First-principles data

* PdNi2 in I4/mmm, spins alternating (100) planes: PBE (remark: doubtful) density of states within about 0.4 eV of the Fermi energy 2.044 states/eV per atom
* LiFeO<sub>2</sub> in Fd-3m: PBE+U unit-cell parameter a 8.435 angstrom
* AgF<sub>2</sub>, 2D sheet: MS2 workfunction 6.8 eV
* GaAl<sub>3</sub>N<sub>4</sub> in P3m1, biaxial ε<sub>∥</sub> = -0.5%, (0001) plane: PBE E<sub>strain</sub> 0.793 meV/atom, average in-plane normal stress (+ tensile, − compressive) -2.208 GPa
* CdHgZnTe<sub>3</sub> in P3m1, +1.6% uniaxial deformation along [11-20], cell otherwise fixed: PET-OMAD-S (machine-learned potential) E<sub>strain</sub> 1.659 meV/atom, axial stress under uniaxial loading (tensile positive) 1.024 GPa
* Ge<sub>3</sub>Sn<sub>3</sub>N<sub>8</sub> in P-6: PBE unit-cell parameter a 8.512 angstrom, unit-cell parameter c 3.278 angstrom, theoretical density 5.539 g/cm^3, average nearest-neighbor distance 1.914 angstrom, minimum first-shell distance around Ge 1.851 angstrom, longest Ge bond length in the first coordination shell 1.911 angstrom
* Ag<sub>5</sub>NiSn<sub>2</sub> in Pm, biaxial ε<sub>∥</sub> = +1%, (100) plane: SevenNet-0 (machine-learned potential) average volume per atom 18 Å³/atom
* Hg<sub>2</sub>Cd in I4/mmm: PBE density of states within about 0.2 eV of the Fermi energy 0.304 states/eV per atom, average v<sub>F</sub> 10.96 10⁵ m/s
* TaNb<sub>2</sub>C<sub>3</sub> in Immm: PET-OMat-S (machine-learned potential) average volume per atom 11 Å³/atom
* Sn2GeSi5 in Cm: PET-OMat-S (machine-learned potential) average volume per atom 24 Å³/atom
* Ti<sub>2</sub>Ta<sub>2</sub>NbCo<sub>5</sub> in P4/mmm, biaxial ε<sub>∥</sub> = -3%, (110) plane: r2SCAN density of states within about 0.2 eV of the Fermi energy 1.090 states/eV per atom
* L12 NbIr<sub>3</sub>, at 7.5 GPa: PBEsol density of states within about 0.2 eV of the Fermi energy 0.371 states/eV per atom, average v<sub>F</sub> 6.424 10⁵ m/s, Hill-averaged shear modulus G<sub>H</sub> 236.8 GPa, Hill-averaged Young's modulus 588.7 GPa, C<sub>11</sub> 615.6 GPa, C<sub>12</sub> 264.9 GPa
* NaMg<sub>4</sub>LaP<sub>4</sub> in P2/m: r2SCAN effective mass of electrons 0.47 m₀
* Ba3CoCrO6 in R-3c: r2SCAN maximum atom-resolved spin moment 2.860 μB
* WP<sub>2</sub> in I4/mmm: PBE computed E<sub>g</sub> 0.0 eV [measured: WP2 (Cmc21): band gap = 0 eV (a metal, no gap)]
* AgCrSe2 in R3m, +1% biaxial strain in the (0001) plane, other dimensions held: PBE average nearest-neighbor distance 2.563 angstrom, minimum first-shell distance around Cr 2.544 angstrom, longest Cr bond length in the first coordination shell 2.599 angstrom